First-principles data

| Formula | Symmetry | System | Theory | Result | expt. |
|---|---|---|---|---|---|
| rhombohedral In2CoNiBi2 | No. 160 | - | PBE | density of states within about 0.2 eV of the Fermi energy 0.690 states/eV per atom | - |
| monoclinic GeSi2 | No. 12 | uniaxial strain ε = +1.2% along [100] | PBEsol | unit cell dimension a 13.08 angstrom; b-axis length 3.902 angstrom; c 5.505 angstrom; D_calc 3.371 g/cc; average nearest-neighbor distance ⟨d_NN⟩ 2.375 angstrom; shortest Si–neighbor distance in the first coordination shell 2.355 angstrom | - |
| rhombohedral ordered InP0.25As0.5Sb0.25 | No. 160 | - | GFN1-xTB (tight binding) | volume 29.2 Å3/atom | - |
| rhombohedral CrGaO3 | No. 155 | (0001) in-plane biaxial strain of +2.25%, no out-of-plane cell relaxation | PBEsol | net magnetization 0.00 μB/atom | - |
| rhombohedral Co2CuAl2 | No. 160 | - | PET-OMat-S (machine-learned potential) | heat of formation 0.01 eV per atom | - |
| orthorhombic Pb2SbNbO6 | No. 38 | - | PBEsol | unit cell dimension a 6.029 angstrom; b-axis length 3.976 angstrom; c 12.97 angstrom; D_calc 7.746 g/cc; average nearest-neighbor distance ⟨d_NN⟩ 2.062 angstrom; shortest Sb–neighbor distance in the first coordination shell 2.014 angstrom | - |
| cubic potassium hexabromoselenate | No. 225 | - | PBE | volume 34.1 Å3/atom | volume 30.91 Å³/atom (diffraction) |
| cubic mercuric fluoride | No. 225 | - | LDA+U | computed electronic band gap 0.68 eV | - |
| SrCdHf2O6 | Fm-3m | - | PBEsol | D_calc 8.007 g/cc; average nearest-neighbor distance ⟨d_NN⟩ 2.207 angstrom; unit cell dimension a 8.152 angstrom; average distance from the Cd site to its 12 nearest neighbors 2.882 angstrom | - |
| trigonal ScGe2SbTe5 | No. 156 | uniaxial strain ε = +0.8% along [1-100] | rev-vdW-DF2 | average strain perpendicular to the loading direction -0.218 % | - |
| orthorhombic Sn3Si2C3 | No. 38 | external pressure of 9 GPa | PET-OMAD-S (machine-learned potential) | volume 16.0 Å3/atom | - |
| ZrMoN2 | P-3m1 | +1% biaxial strain in the (11-20) plane | LDA | volume 10.8 Å3/atom | - |